CrFeTe$_2$ (Imm2, #44) was studied in AM05, where its N(E) within ~0.2 eV of E$_F$ equals 0.854 states/eV per atom, its spin polarization near the Fermi level equals -30.31 % and its largest local magnetic moment (spin contribution) equals 3.604 μB.
the (100) AlB$_2$N$_3$ surface (I-4m2, #119) (4.1 Å film) was studied in DFT (PBEsol), where its E$_{surf}$ equals 2.63 J m⁻².
Neutral Ni on the Pd site in PdNiSi (P31m, #157) (27-atom cell) was studied in PW91, where its N(E) within ~0.4 eV of E$_F$ equals 0.237 states/eV per atom.
the (110) TiNbRu$_2$ surface (P4/mmm, #123) (8.6 Å film) was studied in r2SCAN meta-GGA (remark: doubtful: it includes the strain energy of another functional's geometry), where its E$_{surf}$ equals 2.35 J m⁻².
Within DFT (PBEsol), Pt$_3$PdSi$_4$ (Pm, #6) is found to have an a of 5.557 Å, a length of lattice vector b of 3.587 Å and a lattice constant c of 5.940 Å.
the (10-10) Al$_2$Cu surface (P-3m1, #164) (7.5 Å film) was studied in DFT (PBEsol) (remark: doubtful: it includes the strain energy of another functional's geometry), where its E$_{surf}$ equals 1.28 J m⁻².
Within DFT (PBE), CdHgAsI (R3m, #160) is found to have a computed energy separation between the highest filled and lowest empty states of 0.000 eV and a computed largest gap near E$_F$ of 0.451 eV.
Within HSE06 hybrid DFT, the (010) surface of Sn2STe (Cm) (8.5 Å film) is found to have a computed min. direct gap of 1.198 eV.
the (010) monoclinic NaOH surface (10.1 Å film) was studied in AM05, where its ionization potential equals 3.88 eV.
Within DFT (PBE), ThCr2Si2-type BaPd$_2$As$_2$ (I4/mmm, #139) is found to have a N(E) within ~0.4 eV of E$_F$ of 0.507 states/eV per atom.
Neutral S on the Se site (site 2 of 2) in ordered SnS$_{1.5}$Se$_{0.5}$ (Cm, #8) (24-atom cell) was studied in HSE06@PBE, where its computed largest gap near E$_F$ equals 1.863 eV and its computed energy separation between the highest filled and lowest empty states equals 1.863 eV.
Within HSE03, the (100) In$_2$GaAs$_2$Sb surface (Imm2, #44) (8.6 Å film) is found to have an ionization potential of 5.13 eV.
Ag$_5$Cl$_3$IBr (Imm2, #44) was studied in PET-OMAD-S (machine-learned potential), where its Debye temperature (elastic) equals 140.9 K.
Within DFT-LDA, a neutral vacancy on the Se sublattice in ordered PbS$_{0.5}$Se$_{0.5}$ (R-3m, #166) (28-atom cell, from the pure elements) (remark: doubtful) is found to have an energy of formation of 2.25 eV.
A neutral vacancy on the O sublattice (site 1 of 3) in Ba$_3$Zr$_2$O$_7$ (I4/mmm, #139) (24-atom cell, from the pure elements) was studied in DFT (PBEsol), where its energy of formation equals 6.58 eV.
Within optB88-vdW, a sheet of ordered W$_{0.5}$Mo$_{0.5}$S$_2$ (Cm, #8) (1 layer) is found to have a computed E$_{gap}$ of 1.70 eV. Experimentally, W0.5Mo0.5S2 (alloy, P63/mmc) has a band gap of 2.2 eV (1 layer, 300 K, scanning tunnelling spectroscopy).
Within DFT-LDA, In2AlGaS6 (R3) is found to have an electron effective mass of 0.10 mₑ.
Nb was studied in DFT (PBEsol) (remark: doubtful), where its N(E) within ~0.4 eV of E$_F$ equals 1.355 states/eV per atom.
Within r2SCAN meta-GGA, the (11-20) BeZn$_2$SSe$_2$ surface (P3m1, #156) (9.5 Å film) is found to have an ionization potential of 6.03 eV.
Within PET-OMat-S (machine-learned potential), MnZnF$_2$Cl$_2$ (Cmmm, #65) is found to have a bulk modulus B$_0$ of 66 GPa.
Within PET-OMat-S (machine-learned potential), a neutral vacancy on the Ti sublattice in Zn$_2$TiO$_4$ (P4$_1$22, #91) (28-atom cell, from the pure elements) is found to have an energy of formation of 13.10 eV.
CuInHfO$_4$ (Imma, #74) was studied in MACE-MPA-0 (machine-learned potential) (remark: doubtful: the cells may differ in a second way, such as a distortion that only some of them made, so their differences needn't come from the stated change), where its formation energy per atom equals -2.10 eV per atom.
The (110) surface of Li3Cl2I (I4/mmm) (11.0 Å film) was studied in r2SCAN meta-GGA, where its E$_{surf}$ equals 0.03 J m⁻².
Within DFT (PBEsol), CrZnTe2 (R-3m) (remark: not the ground state) is found to have a formation energy per atom of -0.03 eV per atom.